Simulation summary

Formula & Space group & Case & Theory & Remark & Result & experiment \\
\hline
AuInSb & P4/nmm & - & MACE-MPA-0 (machine-learned potential) & - & volume 26 Å³ per atom & - \\
ordered Sn$_{0.125}$Ge$_{0.875}$ & R3 & - & r2SCAN+SOC & - & density of states within about 0.2 eV of the Fermi level 0.196 states/eV per atom & - \\
ReB2 & R-3m & +1.6% biaxial strain in the (10-10) plane & PET-OMAD-S (machine-learned potential) & - & volume 9 Å³ per atom & unstrained ReB2 (P63/mmc): volume 9.08 Å³/atom (diffraction) \\
Heusler TiCo$_{2}$Ge & - & - & PBEsol & - & volume 12 Å³ per atom & - \\
Ni$_{2}$CuSn & I4/mmm & ε$_{biax}$ = +1% in the (001) plane & r2SCAN & - & density of states within about 0.2 eV of the Fermi level 0.570 states/eV per atom; mean Fermi velocity 5.271 10⁵ m/s; energy relative to the unstrained cell 0.715 meV/atom; mean in-plane stress, positive in tension 0.340 GPa & - \\
GaAlO$_{3}$ & R$\bar{3}$ & - & r2SCAN & - & lattice constant a 4.869 Å; lattice constant c 13.24 Å; density 5.304 g/cm³; mean distance to the nearest neighbour 1.878 Å & - \\
RbNa$_{2}$BN$_{2}$ & I4/mmm & - & PET-MAD-S 1.6 (machine-learned potential) & - & shear modulus (Hill average) 18.93 GPa; Young's modulus (Hill average) 49.79 GPa; elastic constant C11 81.42 GPa; elastic constant C12 22.21 GPa; elastic constant C13 30.66 GPa; elastic constant C33 74.43 GPa & - \\
BaZn$_{3}$Al & I4mm & - & r2SCAN+rVV10 & - & formation energy -0.2 eV per atom & - \\
MgPt$_{2}$In & I4/mmm & - & HSE06 & without LO-TO splitting & highest zone-center phonon frequency 286 cm⁻¹ & - \\
TiNiIn & P$\bar{6}$2m & - & r2SCAN & - & computed band gap 0.0 eV & - \\
In2AlGaP3As & Cm & +0.5% biaxial strain in the (010) plane & SCAN & - & computed band gap 1.2 eV & - \\
dicalcium cuprate & Immm & - & PET-OMAD-S (machine-learned potential) & - & volume 12 Å³ per atom & volume 12.56 Å³/atom (diffraction) \\
RbCsAg$_{2}$Au$_{2}$P$_{2}$ & C2 & - & r2SCAN+D3(BJ)-ATM & - & hole mass (harmonic mean over directions) 0.306 m_e; highest zone-centre vibration of the computed cell 432.6 cm⁻¹ & - \\
La$_{2}$PtGe$_{3}$ & Imm2 & - & TM & - & computed band gap 0.0 eV & - \\
Be2CdZnTe4 & P3m1 & - & GAM & without LO-TO splitting & highest zone-center phonon frequency 452 cm⁻¹ & - \\
Hf2TiS2Se4 & P3m1 & -4.5% biaxial strain in the (0001) plane & rev-vdW-DF2 & - & density of states within about 0.2 eV of the Fermi level 0.195 states/eV per atom & - \\